tetragonal Ti2Co3Al (P4/mmm) by DFT-PBEsol → V/N 12 Å³ per atom
fcc argon (Fm-3m), +1.6% (111) biaxial strain by DFT (LDA) → average electron effective mass 0.51 mₑ [expt.: unstrained Ar (solid, Fm-3m): electron mass 0.5 m_e (from Wannier series of Xe impurity, impurity exciton spectra)]
Hf2Co4MgZn (Amm2) by DFT-HSE06 → V/N 14 Å³ per atom
triclinic Ta3NbSn2Se12 (P1) by DFT-r2SCAN (remark: doubtful: the gap is so narrow that the bands may be inverted) → average electron effective mass 0.44 mₑ
trigonal InAlBAs3 (P3m1), P3m1 atomic arrangement with 50% mixed pairs by PET-MAD-S 1.6 (machine-learned potential) → formation enthalpy -0.1 eV/atom
Ti2PtSe6 (C2/m), at 3 GPa by rVV10 → average DOS within approximately ±0.2 eV of the Fermi level 0.237 states/eV per atom
Sc9Al3O2 (P-3m1), -3.6% uniaxial strain along [11-20] by DFT-r2SCAN → mean transverse strain ε_trans 0.862 %
hexagonal CoPtCu6 (P-6m2) by DFT-r2SCAN → bulk modulus B 174 GPa
Sc3O4Br (P4/mmm) by DFT-PBEsol → formation enthalpy -3.2 eV/atom
trigonal Nb2Ti3V4 (P-3m1) by rSCAN → average DOS within approximately ±0.2 eV of the Fermi level 1.239 states/eV per atom
monoclinic CoNiGa2 (Pm) by WC → average DOS within approximately ±0.2 eV of the Fermi level 0.507 states/eV per atom, mean Fermi velocity ⟨vF⟩ 4.066 10⁵ m/s
rhombohedral LuOH (R-3m) by GAM → average electron effective mass 0.77 mₑ
HfCo2Sn (Pm-3m) by WC (remark: doubtful) → magnetization M 0.3 μ_B/atom [expt.: HfCo2Sn (Fm-3m): saturation moment per atom 0.3875 μB]
NaLuRhSb (F-43m) by PBE0-1/3 → calculated band gap Eg 1.3 eV
tetragonal Cu2STe (I-42d) by r2SCAN+rVV10 → average DOS within approximately ±0.2 eV of the Fermi level 0.662 states/eV per atom
tetragonal Ca2Nb2Ni11Pd (I4/mmm) by BEEF-vdW → average DOS within approximately ±0.4 eV of the Fermi level 0.837 states/eV per atom